First-principles data

compound, symmetry, case, functional, remark, result, measured
natrolite (Na₂Al₂Si₃O₁₀·2H₂O), -, -, r²SCAN, -, magnetic moment per atom 0.0 Bohr magnetons per atom, -
potassium trifluoroberyllate (KBeF₃), Pnma, -, r2SCAN+rVV10, -, density 2.51 g/cm^3; formation energy with respect to competing phases 4 meV/atom; crystal binding energy relative to isolated atoms 4.90 eV per atom, -
Ga₄Si₃O₈, P1̄, -, HSE06, -, calculated minimum direct band gap 1.70 eV, -
K2LiNbO4, P21, -, DD-r2SCANH with spin-orbit coupling, -, energy by which the lowest direct gap exceeds the band gap with the DD-r2SCANH functional 0.03 eV, -
Re₂AlB, P6₃/mmc, -, r²SCAN, -, magnetic moment per atom 0.0 Bohr magnetons per atom, -
SrAs, P6̄m2, -, PBEsol, -, density 4.52 g/cm^3; density of states at the Fermi level 0.04 per eV per atom, -
Pd2GaSb, Pmn21, -, r²SCAN, -, average volume per atom 18 Å³ per atom, -
Nb₁₂AlSiSb₂ (211) surface, Fm3̄, -, PBEsol, -, work function φ 3.9 eV, -
Tl₄HgI₄Br₂, P4/mnc, -, r²SCAN, -, dn_avg/dP 102.64 10⁻³ per GPa; largest stress-optical coefficient 73.31 per TPa; maximum acousto-optic figure of merit M_2 for longitudinal waves 409.15 10⁻¹⁵ s³/kg; Brillouin figure (n⁷p²/ρv)_max 2169.8 10⁻⁹ m² s/kg, -
RbBe2F5, P321, -, HSE06, -, calculated minimum direct band gap 9.40 eV, -
C3SeCl, Pma2, -, r2SCAN+D4, -, inter-chain binding energy per unit length 114 meV/Å, -
LiYSiO₄, Pna2₁, -, r²SCAN, -, magnetic moment per atom 0.0 Bohr magnetons per atom, -
HgMo₃Se₆, P6̄m2, -, "r2SCAN, of the electrons alone, at long wavelengths", -, optical birefringence 1.300; refractive index 3.677, -
MAX-phase Ti₂GaN, -, -, r²SCAN, -, average volume per atom 13 Å³ per atom, -
RbC₂O₂, P4/mmm, -, r2SCAN+rVV10, -, ΔE_f -1.1 eV per atom, -
LaSiI, P3̄m1, -, r2SCAN+rVV10, -, density 5.34 g/cm^3; formation energy with respect to competing phases -23 meV/atom; crystal binding energy relative to isolated atoms 4.78 eV per atom; density of states at the Fermi level 0.29 per eV per atom, -
potassium molybdate(VI) (K₂MoO₄), C2/m, -, r2SCAN+rVV10, without LO-TO splitting, highest Γ-point phonon frequency 914 cm-1, -
CsTaS3, Cmc21, -, r2SCAN+rVV10, -, ΔE_f -1.4 eV per atom, -
Sc2Pt3In, P-3m1, -, "r2SCAN, from the optical spectrum", -, Drude plasma frequency 5.66 eV, -
lanthanum diarsenide (LaAs₂), Cc, -, r2SCAN+rVV10, -, ΔE_f -1.2 eV per atom, -
scandium oxide bromide (ScOBr), Cmcm, -, HSE06, -, calculated minimum direct band gap 4.95 eV, -
Fe3Si, P63/mmc, -, r²SCAN, -, average volume per atom 11 Å³ per atom, Fe3Si (Fm-3m): volume = 11.24 Å³/atom (diffraction)
Heusler YCu2In, Fm-3m, -, "phonons alone in PBEsol, at 300 K", -, electron MFP at 300 K 9.4 nm, -
NaYS2, R-3m, temperature: 300, Boltzmann equation in r2SCAN, -, "average lattice thermal conductivity at 300 K (r2SCAN) 4.7 W/(m·K); lowest directional κ_L at 300 K (r2SCAN, phonon BTE) 2.41 W/(m·K); ratio of maximum to minimum directional lattice thermal conductivity at 300 K from the Boltzmann transport equation with the r2SCAN functional 2.45; mean relative phonon linewidth at 300 K (BTE, r2SCAN) 1.6 %; r2SCAN BTE coherent share of κ_lat at 300 K 2 %", -
PdBi4I2, I4/mcm, -, r2SCAN+rVV10, -, density 8.20 g/cm^3; formation energy with respect to competing phases 130 meV/atom; crystal binding energy relative to isolated atoms 2.67 eV per atom; density of states at the Fermi level 0.40 per eV per atom, -
BaHgCl₂F, I4/mmm, -, r2SCAN+rVV10, -, ΔE_f -2.5 eV per atom, -
β-NaFeO2-type magnesium silicon nitride, -, -, r²SCAN, without LO-TO splitting, highest Γ-point phonon frequency 968 cm-1, "highest zone-centre phonon = 1026 cm⁻¹ (wurtzite-derived orthorhombic, powder, Raman)"
zirconium titanate (ZrTiO₄), P2/c, -, HSE06, -, calculated electronic band gap 4.8 eV, "ZrTiO4 (alloy, Pbcn): band gap = 3.65 eV (diffuse reflectance at room temperature)"
Hf2N2Se, P63/mmc, -, r2SCAN+rVV10, -, average volume per atom 15 Å³ per atom, -
Sr₃Ag₂, R3̄, -, r2SCAN+rVV10, -, "current spin polarization (I_maj − I_min)/(I_maj + I_min) 0.0 %; √⟨v_F²⟩ 3.48 10⁵ m/s; min. plasma freq. over all directions 2.15 eV; resistivity–MFP product 32.8 10⁻¹⁶ Ω m²; resistivity × electron MFP, best axis 26.3 10⁻¹⁶ Ω m²; ρλ along the worst axis 37.4 10⁻¹⁶ Ω m²", -
HP3-silicon(IV) sulfide, -, -, r2SCAN+rVV10, -, bulk elastic modulus 33 GPa, -
CsSbO₂, C2/c, -, HSE06+D3, -, magnetic moment per atom 0.0 Bohr magnetons per atom, -